Calculated properties

Formula	Space group	System	Theory	Remark	Result	lab value
gaseous GaBr3(CO)	-	name: tribromo(carbonyl)gallium	ωB97X-D3(BJ)	-	Hirshfeld charge on Ga 0.36 e; partial charge per Br atom (Hirshfeld) -0.18 e; total Hirshfeld charge of the carbon monoxide ligand 0.17 e	-
O vacancy with added 2 H near the interface of Al2O3 on Si(001)	-	0.2 Å into the amorphous Al2O3 from interface 1, the upper (001) face of Si against Al2O3	HSE06	one site in one model; the passivant doesn't stay bonded at the defect; its depth differs with its charge	integrated spin density in charge state +2 0.00 μB	-
O dangling bond (backed by two Hf) with Cl in place of the O near the interface of amorphous HfO2 on monolayer WSe2	-	1.1 Å into the amorphous HfO2 from interface 1	HISS	one site in one model; shallow levels aren't counted	stable charge state across the band gap of monolayer WSe2 0.00 e	-
amorphous HfO2 with 6.7 OH/nm²	-	reaction [C6H6N]* + HfCp2Cl2 → Cl* + [C6H6N]Hf(C5H5)2Cl (HfCp2Cl2 = dichlorobis(cyclopentadienyl)hafnium) at a full inhibitor layer of aniline (bound by aniline + OH* → C6H6N* + H2O; 4.2 per nm²), less one molecule per cell,, 1.19 nm² cell, gas at 10 Pa	transition-state theory on HSE06-D3(BJ)//r2SCAN+rVV10	not checked against measurements; from a constrained structure, not a true saddle; one patch of a glass that a learned potential made; with estimated vibrations	Arrhenius activation energy Ea with the adsorbed state as initial state, T = 250 °C 2.21 eV; decadic logarithm of the rate coefficient in s⁻¹ for reaction out of the adsorbed state at 250 °C -7.9; log10 kr (reverse reaction, kr in s⁻¹) at 250 °C -8.4; log10 of the reactive sticking coefficient at 250 °C -16.7	-
low-density a-InGaZnO4 (ρ = 4.75 g/cm³)	-	Ga atom (bonded to 4 O; 3.77 Å from the defect) at an O vacancy holding one H (charge -1; as H on metal; the missing O was bonded to 2 In, 1 Ga and 1 Zn; nearest metals Ga at 1.7 Å, Zn at 2.6 Å, In at 2.6 Å, In at 3.0 Å and Zn at 3.4 Å)	r²SCAN	such values missed their lab check; a learned potential made the glass; it may ionize in a larger cell; metals trap two of the electrons, and in HSE06 such forms are almost never as stable as charge +1; includes a lasting rearrangement of the glass	nuclear quadrupole coupling constant C_Q of ⁷¹Ga -18.6 MHz; EFG asymmetry parameter η 0.62	-
SiGe (F-43m) with B on 1.56% of the Ge sites (3.7×10²⁰ cm⁻³)	-	ordered alloy, periodic array of neutral dopants, at the undoped r2SCAN lattice, no spin-orbit coupling	r²SCAN	not checked against measurements	free-hole density normalized to the dopant density (p/N_dop) 1	-
H-Si(110) surface with each top Si atom singly terminated	-	etch step (*Si)(*SiH)2SiH + HF(g) + H2O(g) → (*SiH)2SiHF + *SiH + H2O(g) (HF breaking the Si-Si back bond, with H2O as the proton's relay), 1.25 nm² cell	HSE06-D3(BJ)//r2SCAN+rVV10	r2SCAN+rVV10 missed its lab check on barriers; a higher saddle may lie on the way; the saddle covers only part of the step	intrinsic activation barrier (referenced to the adsorbed reactants) 1.82 eV; energy of the transition state with respect to the infinitely separated reactants 1.17 eV; reverse activation energy relative to the adsorbed products 1.80 eV	-
the gas-phase reaction GaMeCl2 → GaCl2 + Me	-	-	CCSD(T)//PBE0-D3(BJ)	not checked against measurements	bond dissociation energy at 298 K (as an enthalpy) 320.1 kJ mol⁻¹	-
alpha-quartz SiO2	P3221	C on O's site next to N on O's site, charge 0, spin 1/2, about C1 symmetry, nucleus: C with 1 N at 1.45 Å and 2 Si at 1.86 to 1.87 Å, part of the defect and with the most spin	DD-PBE0 on HSE06 geometries	-	¹³C isotropic hyperfine parameter a_iso 84.0 MHz; b(¹³C) (where A∥ = a + 2b) 63.6 MHz; atomic spin population (Voronoi partitioning) 0.695 electrons	-
RuCl2(CO)2 adsorbed on Ru(0001) precovered with 5.9 Cl per nm²	-	1.02 nm² cell	RPBE//rev-vdW-DF2	the same calculation in rev-vdW-DF2 missed its lab check on clean surfaces	energy of formation from Ru(s), CH4(g), H2O(g), HCl(g) and H2(g) 4.36 eV; adsorption energy difference from the bare surface (positive if weaker) 2.68 eV	-
surface reaction Pt(CH3)2(CO)2* → Pt(CH2)(CH3)(CO)2* + H* on the Si-terminated PtSi(011) surface (axes b < a < c)	-	-	rev-vdW-DF2	this method missed its lab check; the barrier may be too low, as DFT didn't follow the whole path; it probably has a faster way to split	activation barrier relative to the adsorbed reactant 0.66 eV; saddle-point energy with respect to the gaseous reactant -0.69 eV	-
bare TiN(100)	-	I atom (bonded to Ti of the surface; one of 2 alike) of intact adsorbed SiH2I2, coverage 0.86 per nm²	RPBE ΔSCF on r2SCAN+rVV10 geometries	its lab check passed, but had no case like this; partly dissociated, with a bond stretched by over 18%	I 3d5/2 core-level binding energy relative to EF (calibrated against one experimental peak) 619.42 eV	-
reactant complex of the gas-phase abstraction Ir(MeCp)(chd) + CH3 → Ir(cyclo[CH2CHCHCHCHCH])(MeCp) + CH4	-	doublet; chd: 1,3-cyclohexadiene	r2SCAN-D4//ωB97X-D3(BJ)	not checked against measurements	enthalpy relative to the separated reactants at 298 K -3.9 kJ mol⁻¹	-
hexagonal La2O3	P-3m1	F on O's site next to a vacancy of La, in its lowest form at each charge	HSE06	the supercell may bias an open shell's anisotropy; a charge isn't stable at this strain; not checked against measurements	(-3/-4) charge transition level above the VBM at -1.5% hydrostatic volume change 5.323 eV; CTL (-3/-4) referenced to the valence band edge, +2% in-plane biaxial strain on (001) 5.050 eV	-
cubic SrGeO3	-	-	DD-PBE0 on r2SCAN+rVV10 geometries	its symmetry isn't settled	calculated band-gap energy 2.4 eV	band gap = 2.8 eV (cubic perovskite)
clean (111) surface of copper	-	reaction [C5H7N2]* + Ru(tmm)(CO)3 → [C5H7N2]Ru(tmm)(CO)2* + CO (Ru(tmm)(CO)3 = tricarbonyl(trimethylenemethane)ruthenium) at a full inhibitor layer of 1,3-dimethylimidazol-2-ylidene (bound by IMe → C5H7N2* + ½ H2; 3.4 per nm²), less one molecule per cell,, 1.48 nm² cell	rev-vdW-DF2//r2SCAN+rVV10	not checked against measurements; from a constrained structure, not a true saddle	energy of the transition state with respect to the separated reactants 2.91 eV; ΔE‡ (from the adsorbed state) 3.33 eV	-
the reaction SiH2OC(CH3)(CHC(CH3)(O))* → acac* + SiH2* on Ir(111)	-	acac: acetylacetonate	harmonic transition-state theory on r2SCAN+rVV10//rev-vdW-DF2	the same calculation in rev-vdW-DF2 missed its lab check on barriers; a pose with a barely broken bond is lower; only an estimate, as no saddle converged; further bonds break past the saddle	log10 of the forward rate constant in s⁻¹ at 200 °C 11.6; log10 of the forward rate constant in s⁻¹ at 300 °C 12.0; log10 of the forward rate constant in s⁻¹ at 400 °C 12.3	-
Ni2Si	Pnma, orthorhombic	C interstitial migration, in the fastest direction, along [010]	r2SCAN+rVV10 + harmonic transition-state theory on rescaled r2SCAN geometries and vibrations	not checked against measurements	base-10 logarithm of the diffusivity D (m²/s) at 100 °C -18.1; base-10 logarithm of the diffusivity D (m²/s) at 400 °C -12.8; base-10 logarithm of the diffusivity D (m²/s) at 800 °C -10.3; activation energy for diffusion from the Arrhenius slope at 400 °C 0.88 eV; log10 of the diffusion pre-exponential factor D0 (m²/s) at 400 °C -6.2	-
wurtzite GaN with Zn on 8.33% of the cation sites and Ta on 4.17% of the cation sites	-	stress-free, one quasi-random Ga42Zn4Ta2N48 cell, uniform polarization reversal through the layered hexagonal structure	r²SCAN	not checked against measurements	ΔEsw (switching barrier) 421.1 meV per formula unit; energy of the switched state referenced to the as-built state, dopants staying on the same sites 2.2 meV per formula unit; ½ΔP on switching, c-axis component 131.6 μC/cm2	-
one Rh atom on free-standing monolayer 1T-TiS2 with one S vacancy in the upper face	-	where it lands from above	r2SCAN+rVV10	-	Bader effective charge of Rh, positive for electron loss -0.03 e; μ_Rh (Hirshfeld) 0.03 μB; total spin magnetic moment 0.99 μB; d_min(Rh–Ti) 2.25 Å; d_min(Rh–S) 2.29 Å	-
the gas-phase reaction TiCpEt3 → TiCpHEt2 + C2H4	-	-	r2SCAN-D4//PBE0-D3(BJ)	not checked against measurements	Δ‡H at 298 K (one step) 134.6 kJ mol⁻¹	-
gas-phase dissociative electron attachment e⁻ + GeMe3I → GeMe2I⁻ + CH3	-	-	PBE0-D3(BJ)//ωB97X-D3(BJ)	not checked against measurements	thermodynamic threshold (T = 0 K) 1.13 eV	-
planar-constrained hexagonal h-GaN with 4.17% of the cations replaced by Mg and 4.17% by Si	-	stress-free, one quasi-random Ga44Mg2Si2N48 cell	LDA	not checked against measurements	a lattice parameter 3.280 Å; unit-cell parameter c 4.626 Å	-
dissociative attachment process e + SiH3(OAc) → H + SiH2(OAc)⁻ in the gas phase	-	-	r2SCAN-D4//ωB97X-D3(BJ)	not checked against measurements	thermodynamic threshold (T = 0 K) 2.23 eV	-
otherwise clean Si(001)-(2×1) with one subsurface C atom directly below the reaction site	-	reaction SiH2Cl* → SiH2* + Cl* (decomposition of an adsorbed fragment; the group's Cl moves to a surface Si atom that is two bonds from its site, and its Si atom bonds to a surface Si atom that is two bonds from its site) at the two atoms of one dimer (Si-SiH2Cl and Si-Cl), 2.36 nm² cell	HSE06-D3(BJ)//r2SCAN+rVV10	r2SCAN+rVV10 missed its lab check on barriers; a state with two lone dangling bonds may have a lower, spin-polarized form; other bonds change too	forward reaction barrier, Ea,fwd 0.91 eV; ΔE‡_rev 0.77 eV	-
wurtzite GaN co-doped with Mg (8.33% of cation sites) and Zr (8.33% of cation sites)	-	(0001) film at -2% biaxial strain, one quasi-random Ga40Mg4Zr4N48 cell	r2SCAN+rVV10	not checked against measurements	k_t² 2.2 %	-
Si vacancy near the interface of SiO2 on Si(001) under 1.5% biaxial compression	-	2.1 Å into the Si from interface 1, at a site bonded to 4 Si	TASK	one site in one model; the same calculation in HSE06 missed its lab check	effective U for charge state 0 0.09 eV; effective U for charge state -1 0.49 eV	-
Ce-substituted Pca2₁ Hf0.5Zr0.5O2, 9.38% of cation sites	-	stress-free, one quasi-random Zr15Hf14Ce3O64 cell	HSE06	-	tr(ε^S)/3 (static, relative) 24.7; ε11^S (static, a = long axis) 21.1; ε22(0), electronic plus ionic, at fixed strain 26.2; static k value along the polar c axis at fixed strain 26.9	-
attack of F⁻(aq) that cleaves the Hf–O linkage in Hf(OH)3–OSi(OH)3 (a molecular model of hafnium silicate)	-	3 further explicit waters, etchant at 1 mol/L, a path on which the metal first binds the new group	LC-ωPBE-D3(BJ)/SMD//B3LYP-D4	this method missed its lab check; includes the metal's uptake of water; the metal may hold too few waters; forms with a further bridge, which can be much lower, were left out	G(product complex) − G(separated reactants) at 25 °C -40.8 kJ mol⁻¹	-
first transition state in the aqueous cleavage of the Ti-N bond of Ti(OH)3-NHTi(OH)3 (a cluster model of the oxidised surface of a nitride of Ti) by H3PO4	-	3 further explicit waters, etchant at 1 mol/L, a path on which the metal first binds the new group; at this point: Ti-O forms	B3LYP-D4/C-PCM	-	d(Ti–N) for the bond to the leaving group 2.062 Å; magnitude of the imaginary vibrational frequency 89 cm⁻¹; r(Ti–O, forming) 3.204 Å; angle between the incoming and leaving groups at the reaction center 69 deg	-
Br2 on fluorinated α-Al2O3(0001), bridging F density 15.3 × 10¹⁴ cm⁻²	-	coverage 0.73 per nm², intact	r2SCAN+rVV10	-	total Bader charge summed over the adsorbate atoms, net of nuclear charge 0.02 e; vacuum-level change caused by the adsorbate 0.00 eV	-
polar orthorhombic (Pca21) ZrO2 with Ba on 3.12% of the cation sites and compensating vacancies on 1.56% of the O sites	-	(001) film at +1% biaxial strain, one quasi-random Zr31BaO63 cell, uniform polarization reversal through the tetragonal structure	r2SCAN+rVV10	this method missed its lab check; the tetragonal structure is no minimum here, so the path may pass by others; real films switch at far lower fields	intrinsic coercive field for forward switching, from the steepest slope of the energy path 9.0 MV/cm; intrinsic switching field from the maximum slope of the energy path, backward 2.4 MV/cm	-